When STeZn2 [R3m, rhombohedral] (applied [0001]–[1-100] shear of +1.8%) is calculated with HSE06 hybrid DFT, the computed minimum direct band gap is 1.240 eV, the total energy per atom referenced to zero strain is 0.598 meV/atom and the shear stress is 0.440 GPa.

When Al3As3Bi2In2 [Imm2, orthorhombic] is calculated with r2SCAN meta-GGA, the cell volume per atom is 28.5 Å3/atom.

When AlCdN3Si [P2_1, monoclinic] (under biaxial strain of +3% in the (100) plane, other dimensions fixed) is calculated with GGA-PBEsol, the total energy per atom referenced to zero strain is 27.32 meV/atom and the average in-plane normal stress (+ tensile, − compressive) is 12.14 GPa.

We ran optB88-vdW on HgS7SeZn7 [P3m1, trigonal] (remark: doubtful: it includes the strain energy of another functional's geometry) and found that its formation energy is -0.86 eV/atom.

We ran CAM-B3LYP on AsGa2In2P3 [P3m1, trigonal] and found that its computed band gap is 3.34 eV.

We ran r2SCAN meta-GGA on MoN [P6_3/mmc, hexagonal] and found that its ρ(300 K) is 18.5 μΩ cm.

When unstrained O4Pb3 (P42/mbc) is measured, the volume is 18.20 Å³/atom (293 K, diffraction). When O4Pb3 [Pbam, orthorhombic] (ε_biax = +0.75% in the (100) plane) is calculated with PET-OMat-S (machine-learned potential), the cell volume per atom is 18.0 Å3/atom.

We ran r2SCAN+D3(BJ) on N2O2S3 [C2/c, monoclinic] and found that its cell volume per atom is 16.9 Å3/atom.

When LiAgSe [Pmn21] is calculated with r2SCAN meta-GGA, the computed band gap is 1.04 eV.

We ran GGA-PBEsol on CdMg6O7 [Immm, orthorhombic] and found that its cell volume per atom is 10.0 Å3/atom.

We ran HSE06 hybrid DFT on SrBa2Br5Cl [Cm] and found that its computed band gap is 5.62 eV.

We ran DFT-LDA on Al4HfTiO10 [Amm2] and found that its hole effective mass (harmonic mean over directions) is 1.031 m_e.

When Nb2S4SeTe3W2 [Pm, monoclinic] is calculated with OFR2 (remark: doubtful: it includes the strain energy of another functional's geometry), the ΔE_mix vs. R3m WNbS2Se2 and R3m WNbS2Te2 is -3.112 meV/atom.

We ran SevenNet-l3i5 (machine-learned potential) on MgLa2ZrO6 [R3] and found that its formation energy is -3.27 eV/atom.

We ran DFT-LDA on Sr3OS2 [P-3m1] and found that its hole effective mass (harmonic mean over directions) is 0.550 m_e, its G_Hill is 38.19 GPa, its VRH-averaged elastic modulus E is 96.42 GPa, its elastic stiffness constant C11 is 108.6 GPa and its elastic stiffness constant C12 is 47.96 GPa.

We ran DFT-LDA on Li3Sr [Pm-3m, cubic] and found that its cell volume per atom is 29.1 Å3/atom.

We ran evGW@r2SCAN on LiNa2O3 [Cm, monoclinic] and found that its computed minimum direct band gap is 6.107 eV.

When TaW2 [Cmcm, orthorhombic] is calculated with GGA-PBEsol, the cell volume per atom is 16.2 Å3/atom.

We ran r2SCAN meta-GGA on ClNa3O4Te [P-43m, cubic] and found that its formation energy is -1.59 eV/atom.

When unstrained Be3N2 (Ia-3) is measured, the volume is 6.75 Å³/atom (diffraction). When Be3N2 [P6_3/mmc, hexagonal] (ε_biax = +1.2% in the (0001) plane) is calculated with HSE06 hybrid DFT, the cell volume per atom is 6.9 Å3/atom.

We ran vdW-DF2 on Nb2V3Ni [R-3m] and found that its formation energy is -0.09 eV/atom.

As measured, CdO (Fm-3m) has a volume of 12.94 Å³/atom (diffraction). When rock-salt CdO is calculated with BLYP, the cell volume per atom is 14.2 Å3/atom.

When Ca2Cl5Rb [Immm, orthorhombic] (applied [010]–[100] shear of +2.4%) is calculated with PET-OMAD-S (machine-learned potential) (remark: without LO-TO splitting), the highest phonon wavenumber at q = 0 (without LO–TO splitting) is 252 1/cm.

We ran PBEsol+DMFT on CoNi3 [R-3m, rhombohedral] and found that its largest persistent d-electron local moment in the paramagnet is 0.986 μB, its largest instantaneous d-shell magnetic moment is 1.673 μB and its quasiparticle mass enhancement 1/Z is 2.326.

We ran MN12-SX on Bi2Mg2Sr [I4/mmm, tetragonal] (ε_biax = +1% in the (001) plane) and found that its computed band gap is 0.69 eV.

When K4SSe3 [P3m1, trigonal] is calculated with GGA-PBEsol, the average electron effective mass is 0.48 m_e.

When NbNi2 [P6/mmm, hexagonal] is calculated with LAK, the cell volume per atom is 13.5 Å3/atom.

We ran GGA-PBEsol on BaSrPt2Ga2 [P-3m1] and found that its lowest optical-branch frequency at the BZ center (negative for an imaginary mode) is 50.80 1/cm, its basal-plane ρ_e-ph at room temperature is 17.74 μΩ cm, its ρ_c (phonon-limited, 300 K) is 57.40 μΩ cm, its EPC constant λ is 0.387 and its electron mean free path at room temperature is 7.847 nm.

We ran DFT-LDA on Cd2GeP4Sn [I-4, tetragonal] and found that its cell volume per atom is 23.2 Å3/atom.

We ran DD-RSH-CAM on MgTe4Y2 [R-3m, rhombohedral] (lattice fixed to that of MgBi2Te4) and found that its computed band gap is 1.95 eV.

As measured, AsZr (P63/mmc) has a volume of 20.16 Å³/atom (diffraction). When AsZr [R3m, rhombohedral] is calculated with DFT-LDA, the cell volume per atom is 19.4 Å3/atom.

As measured, LaLuO3 (Pnma) has an optical gap of 5.6 eV (at an unstated temperature, on a single crystal). We ran HSE06 hybrid DFT on LaLuO3 [Pnma] (-1% uniaxial strain along [100]) and found that its computed band gap is 6.33 eV.